{"compound": "Li7Si2O6(AsO4)", "space_group": "P21", "method": "r²SCAN", "formation energy per atom [eV/atom]": -2.47}
{"compound": "Cs5Rb2Ni2F11", "space_group": "I4mm", "method": "r2SCAN+U", "formation energy per atom [eV/atom]": -2.76}
{"compound": "B33 HfNi", "space_group": "Cmcm", "expt.": "formation enthalpy = -96.6 kJ/mol (298 K, direct synthesis calorimetry)", "method": "r²SCAN", "formation energy per atom [eV/atom]": -0.50}
{"compound": "NiSnTe2", "space_group": "R-3m", "method": "LDA", "formation energy per atom [eV/atom]": -0.14}
{"compound": "LiAuCl2", "space_group": "R-3m", "method": "r2SCAN+D4", "formation energy per atom [eV/atom]": -1.20}
{"compound": "GdHfN2", "space_group": "R-3m", "method": "PBE", "formation energy per atom [eV/atom]": -1.69}
{"compound": "LuFe2P2", "space_group": "I4/mmm", "method": "PBE", "formation energy per atom [eV/atom]": -0.99}
{"compound": "Yb2Al3Si3", "space_group": "Amm2", "method": "r²SCAN", "formation energy per atom [eV/atom]": -0.39}
{"compound": "Ruddlesden-Popper Sr2ZrO4", "space_group": "I4/mmm", "method": "PBE", "formation energy per atom [eV/atom]": -3.10}
{"compound": "C2H5OCl", "space_group": "P2_1", "method": "r2SCAN+D4", "formation energy per atom [eV/atom]": -0.22}
{"compound": "Cs3TaS4", "space_group": "Cmc2_1", "method": "r2SCAN+rVV10", "formation energy per atom [eV/atom]": -1.51}
{"compound": "rhombohedral Sb2Te3", "expt.": "formation enthalpy = -56.5 kJ/mol, or -0.117 eV/atom (rhombohedral, 298 K)", "method": "vdW-DF3-opt2", "formation energy per atom [eV/atom]": -0.12}
{"compound": "ReFeP", "space_group": "P-62m", "method": "r²SCAN", "formation energy per atom [eV/atom]": -0.26}
{"compound": "CoTiO3", "space_group": "R3c", "expt.": "CoTiO3 (R-3): formation enthalpy = -1208 kJ/mol, or -2.503 eV/atom (298 K, Kubaschewski's thermochemical tables)", "method": "r2SCAN+U", "formation energy per atom [eV/atom]": -2.49}
{"compound": "ThAg2P2", "space_group": "P-3m1", "method": "r²SCAN", "formation energy per atom [eV/atom]": -0.77}
{"compound": "SrMn5O6", "space_group": "C2", "method": "r2SCAN+U", "formation energy per atom [eV/atom]": -2.10}